{"formula": "K3Ag", "sg": "C2/m, No. 12", "xc": "r2SCAN", "formation energy [eV per atom]": 0.0}
{"formula": "LaMg2NbN4", "sg": "P3121, No. 152", "case": "temperature: 300", "xc": "r2SCAN", "lattice thermal conductivity along c at 300 K by the Boltzmann equation in r2SCAN [W/(m K)]": 2.94}
{"formula": "(10-13)-oriented Ni4V2O9 surface", "sg": "P-3c1, No. 165", "xc": "r2SCAN+U", "remark": "may be polar", "surface energy [J/m²]": 1.2}
{"formula": "As4S3", "sg": "P213, No. 198", "xc": "HSE06", "calculated band gap [eV]": 3.2}
{"formula": "Mo3O8", "sg": "Cmmm, No. 65", "xc": "Meep, on r2SCAN", "wire-grid extinction ratio at 365 nm [dB]": 10.7, "wire-grid transmittance at 365 nm [%]": 78}
{"formula": "Rb2CuScCl6", "sg": "Fm-3m", "case": "temperature: 300, bands: hse06, carriers: electrons, doping: 19", "xc": "strained cells' stresses (r2SCAN+U+rVV10)", "longitudinal modulus, as AMSET was given it [GPa]": 57}
{"formula": "MgIn4Se6", "sg": "P-3m1, No. 164", "xc": "HSE06+D3", "magnetic moment [μB per atom]": 0.0}
{"formula": "NaCaGa4P4", "sg": "P-3m1, No. 164", "case": "spin-orbit: if heavy", "xc": "anisotropic Eliashberg theory in r2SCAN", "superconducting temperature by anisotropic Eliashberg theory in r2SCAN, with any correction for spin-orbit coupling [K]": 2.6}
{"formula": "CaPt2AuB", "sg": "P4mm, No. 99", "xc": "PBEsol", "phonon-limited resistivity at 300 K [μΩ cm]": 7}
{"formula": "OsTc7N4", "sg": "P63/mmc, No. 194", "xc": "time-dependent r2SCAN", "main peak of electron energy loss by TDDFT [eV]": 30.4}
{"formula": "ZnO", "lab value": "highest zone-centre phonon = 552 cm⁻¹ (the silent B1 mode, at 10 K, by inelastic neutron scattering, on a single crystal)", "xc": "r2SCAN", "remark": "without LO-TO splitting", "highest zone-center phonon [cm⁻¹]": 544}
{"formula": "ordered Li3HfZr2.5Ti0.5Ni4In3Pb", "sg": "Cm, No. 8", "case": "temperature: 300, bands: hse06, carriers: electrons, doping: 19", "xc": "r2SCAN's bands fitted to HSE06's (with spin-orbit coupling)", "band gap of the bands used, in HSE06 with spin-orbit coupling [eV]": 0.62}